Computed values

Calculations on Zr$_{6}$FeAl$_{2}$ (P$\bar{6}$2m) with r2SCAN+rVV10 yield a cell volume per atom of 20 A^3/atom. When Zr6FeAl2 (P-62m) is measured, the volume is 20.29 Å³/atom (diffraction).

With r2SCAN+rVV10, we obtain for La$_{3}$Pt$_{8}$Ga$_{3}$ (001) (C2/m) an electron work function of 3.9 eV.

With r²SCAN, we obtain for β-beryllia a density of 2.91 g/cm^3, an energy above the convex hull of competing phases of 15 meV per atom and a cohesive energy per atom of 6.26 eV/atom. In experiments on it, the density is 2.69 g/cm³ (β, tetragonal, theoretical density, high-temperature phase). In experiments on BeO (P63mc), the cohesive energy is 1175 kJ/mol (atomization energy of the solid, per formula unit).

Calculations on an Al interstitial defect in Ta$_{4}$GaC$_{3}$ (P6$_{3}$/mmc) with r²SCAN yield an Al-induced change in net cell magnetic moment (one atom added) of 0.00 μ_B.

Calculations on PtGaSn (F$\bar{4}$3m) with r²SCAN yield an E$_{form}$ of -0.5 eV/atom.

Calculations on YHf$_{2}$B$_{6}$ (P6/mmm) with r²SCAN yield an E$_{form}$ of -0.9 eV/atom.

With HSE06+D3, we obtain for AlB$_{31}$N$_{32}$ (Imm2) a cell volume per atom of 9 A^3/atom.

With r²SCAN, we obtain for ScZr$_{2}$Sn (Cmcm) a B$_{0}$ of 82 GPa.

Calculations on an Al interstitial defect in α-PbO2-type magnesium difluoride with the study of a defect (r2SCAN, against HSE06's band edges) yield a ΔE$_{f}$ of the defect at midgap under optimal growth conditions for its formation of -0.96 eV and an interstitial formation energy at mid-gap (elemental reference) of -0.96 eV.

With HSEsol, we obtain for Mg$_{8}$Cd$_{23}$SnSe$_{32}$ (P$\bar{4}$2m) an E$_{form}$ of -0.9 eV/atom.

With r2SCAN+rVV10, we obtain for MgHfBr$_{6}$ (01$\bar{1}$2) (R$\bar{3}$) a surface energy γ of 0.2 J/m2.

With r2SCANh, we obtain for Pb$_{2}$SbI (R$\bar{3}$m) a theoretical E$_{g}$^dir of 0.49 eV, a density of 7.57 g/cm^3 and an energy above the convex hull of competing phases of -20 meV per atom.